Computed values

At the PET-OMAD-S (machine-learned potential) level, ZrTiVN3 (P-3m1) (P-3m1 order with 33% unlike pairs) shows a bulk modulus B0 of 263 GPa.
According to PBE0@PBE, a 2D sheet of ordered Sb2Se2.5S0.5 has a calculated bandgap of 2.2 eV.
According to DFT (PBEsol), L12 Pt3Ge (Pm-3m) has an average volume per atom of 15 Å^3/atom.
At the DFT (PBEsol) level, RbMgBi (P4/nmm) (on the lattice of KMgBi) shows a bulk modulus B0 of 28 GPa.
According to rVV10, Ga2AlB2N5 (Imm2) has an E_form of -0.7 eV per atom.
In experiments on MoP (P-6m2), the highest zone-centre phonon is 409 cm⁻¹ (single crystal, Raman at room temperature). At the r2SCAN meta-GGA level, hexagonal molybdenum phosphide (remark: without LO-TO splitting) shows a maximum zone-center phonon frequency (no LO-TO splitting) of 409 cm^-1.
According to DFT (PBE), LiMg (P-6m2) has an average DOS within approximately ±0.2 eV of the Fermi level of 0.477 states/eV per atom and a mean Fermi velocity ⟨vF⟩ of 8.406 10⁵ m/s.
At the PBE+U level, Na3CrB2O6 (P2_1/c) shows a largest atomic spin magnetic moment of 2.910 Bohr magnetons.
At the DFT (PBEsol) level, BaAlSiH (P3m1) (-1.6% (0001) biaxial strain) shows a strain perpendicular to the (0001) plane of 1.371 %.
According to DFT (PBEsol), HfZrVSe6 (P3m1) has an average volume per atom of 22 Å^3/atom.
According to GFN1-xTB (tight binding), NbMoSe3S (P3m1) (remark: without LO-TO splitting) has a maximum zone-center phonon frequency (no LO-TO splitting) of 350 cm^-1.
At the DFT (PBE) level, barium disulfide (C2/c) (+2.25% shear deformation between [100] and [010]) (remark: doubtful) shows an electron effective mass m* of 0.44 m_e.
At the HSE06 hybrid DFT level, PbZnS2 (P-6m2) shows a calculated bandgap of 0.8 eV.
According to r2SCAN meta-GGA, TiTaVSi6 (P2) has an average DOS within approximately ±0.2 eV of the Fermi level of 0.279 states/eV per atom.
Experimentally, PbBi2S2Te2 (aleksite, trigonal) has a density of 7.8 g/cm³ (calculated from X-ray cell). According to rev-vdW-DF2, PbBi2S2Te2 (R3m) has a D_calc of 7.584 g cm⁻³, an average nearest-neighbor distance of 2.941 Å, a lattice parameter a of 4.288 Å, a lattice parameter c of 38.96 Å and an average Bi-site bond length (first coordination sphere) of 3.103 Å.
According to DFT (PBEsol), SnSi3O8 (C2) has an average volume per atom of 16 Å^3/atom.
In experiments on NiFe (tetrataenite, P4/mmm), the density is 8.28 g/cm³. At the DFT (PBE) level, NiFe (P2/m) shows a lattice parameter a of 4.392 Å, a cell parameter along the b axis of 2.514 Å, a lattice parameter c of 8.332 Å, a D_calc of 8.392 g cm⁻³, an average nearest-neighbor distance of 2.493 Å and a conventional-cell β of 99.75 °.
According to LDA (VWN), ordered Sc0.75In0.25N (Pm-3m) has a calculated bandgap of 0.4 eV.
At the DFT (PBEsol) level, KSrNbSbO6 (F-43m) shows a calculated bandgap of 0.0 eV.
According to SevenNet-0 (machine-learned potential), HfTi6N7 (C2/m) (-1.6% uniaxial strain along [001]) has an average volume per atom of 10 Å^3/atom.
According to r2SCAN meta-GGA, La3MnSnO8 (Cmcm) has a largest atomic spin magnetic moment of 1.810 Bohr magnetons.
At the PBE+D3(BJ) level, Hf3V2Se10 (P-3m1) (+3% (0001) biaxial strain) (remark: doubtful) shows an average DOS within approximately ±0.4 eV of the Fermi level of 0.591 states/eV per atom, a largest atomic spin magnetic moment of 0.000 Bohr magnetons, a strain energy Es of 45.44 meV/atom and a DOS spin polarization near EF of 69.79 %.
At the DFT-LDA level, Al2InGaO6 (R3) (+2% biaxial strain in the (0001) plane, other dimensions held) shows a calculated bandgap of 2.4 eV.
At the DFT (PBEsol) level, WSi (Cmmm) shows an average volume per atom of 14 Å^3/atom.
At the DFT (PBEsol) level, FeBiCl (Pmn21) shows a D_calc of 7.938 g cm⁻³, an average nearest-neighbor distance of 2.462 Å, a lattice parameter a of 3.374 Å, a cell parameter along the b axis of 6.247 Å, a lattice parameter c of 5.960 Å and an average distance from the Cl site to its 3 nearest neighbors of 2.350 Å.
When TaPt3 (Pmmn) is measured, the volume is 15.39 Å³/atom (diffraction). At the PET-OMat-S (machine-learned potential) level, TaPt3 (Pmmn) shows an average volume per atom of 16 Å^3/atom.
According to DFT (PBEsol), Ca2Ti2MnO8 (C2/m) (-1% (001) biaxial strain) has a lattice parameter a of 10.92 Å, a cell parameter along the b axis of 5.966 Å, a lattice parameter c of 4.955 Å, a D_calc of 3.922 g cm⁻³, an average nearest-neighbor distance of 1.950 Å and a shortest Ti–neighbor distance in the first coordination shell of 1.891 Å.
According to revTPSS, KCaCO3F (P-6m2) (+2% (0001) biaxial strain) (remark: doubtful) has a direction-averaged hole mass mh (harmonic mean) of 1.571 m_e.
At the DFT (PBEsol) level, ordered MoSe0.25Te1.75 (P3m1) (-1% strain applied along the [1-100] axis) shows a direction-averaged hole mass mh (harmonic mean) of 1.693 m_e.
At the DFT (PBEsol) level, YSc2InN4 (I-4m2) (+1.6% uniaxial strain along [110], other dimensions held) shows a direction-averaged hole mass mh (harmonic mean) of 0.372 m_e, a strain energy Es of 3.247 meV/atom and an axial stress under uniaxial loading (tensile positive) of 5.448 GPa.
Experiment gives unstrained GaSe (R3m) a band gap of 2.0 eV. According to PBE+D3(BJ), gamma-gallium(II) selenide (+0.75% (0001) biaxial strain) has a calculated bandgap of 0.6 eV.
At the DFT (PBE) level, Cu2InAlO4 (P-3m1) shows a lowest optical-branch frequency at the BZ center (negative for an imaginary mode) of 50.65 cm^-1.